compound  space group  system  theory  remark  result  measured
YAuO2  P63/mmc  +1.5% biaxial strain in the (0001) plane  HSE06@PBE  -  computed VBM–CBM gap 3.5 eV  -
ErS  Fm3̄m  -  DFT-PBE  not the ground state  average DOS within approximately ±0.2 eV of the Fermi level 3.603 states/eV per atom; Fermi velocity averaged over the Fermi surface 0.608 10⁵ m/s; spin polarisation near the Fermi level -94.26 %; maximum site-projected spin moment 2.303 μ_B  -
ZnSnO₃  R32  -  DFT-PBEsol  -  formation energy from the elements -1.6 eV per atom  -
chalcopyrite CuAlSe₂  I4̄2d  biaxial ε∥ = +1.5%, (001) plane  DFT-PBEsol  -  computed VBM–CBM gap 0.9 eV  unstrained CuAlSe2 (chalcopyrite, I-42d): band gap = 2.65 eV (110 K, direct)
InAlNSb  P3m1  +1% [0001] uniaxial strain  DFT (LDA)  -  average volume per atom 21 Å³/atom  -
Te-I  -  +2.4% [11̄00] uniaxial strain  DFT (LDA)  without LO-TO splitting  ω_max(Γ) 126 cm^-1  unstrained Te (trigonal, P3121): highest zone-centre phonon = 140 cm⁻¹ (300 K, Raman scattering)
WTeSe  -  nanosheet, biaxial strain ε∥ = +2.25%  DFT-PBEsol  -  min. optical phonon freq. at Γ (imag. as negative) 77.36 cm^-1  -
Co  Fm3̄m  -  DFT-PBE  -  average DOS within approximately ±0.2 eV of the Fermi level 1.126 states/eV per atom; Fermi velocity averaged over the Fermi surface 3.845 10⁵ m/s; spin polarisation near the Fermi level -73.45 %; maximum site-projected spin moment 1.698 μ_B  Co (cubic close-packed (fcc), nanocrystalline, Fm-3m): ordered moment = 1.8 μB (film, 21.6 nm, for Co, 300 K, SQUID magnetometry)
AuSb2  Pa-3  -  DFT-r2SCAN  -  average volume per atom 25 Å³/atom  volume = 24.60 Å³/atom (diffraction)
SiO₂  C2/c  +1.6% (010) biaxial strain, out-of-plane dimension fixed  AM05  doubtful  harmonic mean of the directional hole effective masses 1.918 m_e  -
Zr₂HfCN₂  I4/mmm  using the Ti₂HfCN₂ cell parameters  RPBE  -  average DOS within approximately ±0.2 eV of the Fermi level 0.234 states/eV per atom  -
Co₃NiCu₃Hg  P6̄m2  -  DFT-PBE  -  magnetic moment per atom 0.6 μ_B/atom  -
MnFe3  P2/m  -  rSCAN  doubtful  formation energy from the elements 0.1 eV per atom  -
cuprite Cu₂O  -  -  DFT-r2SCAN  -  K0 128 GPa  bulk modulus = 112 GPa (cuprite, simple cubic, quoted earlier experiment)
Pt₆GeSi₂  P6̄  -  DFT-PBEsol  -  average DOS within approximately ±0.2 eV of the Fermi level 0.198 states/eV per atom  -
Cd2SSe  R3m  -  HSE06@PBE  -  computed direct band gap 1.512 eV  -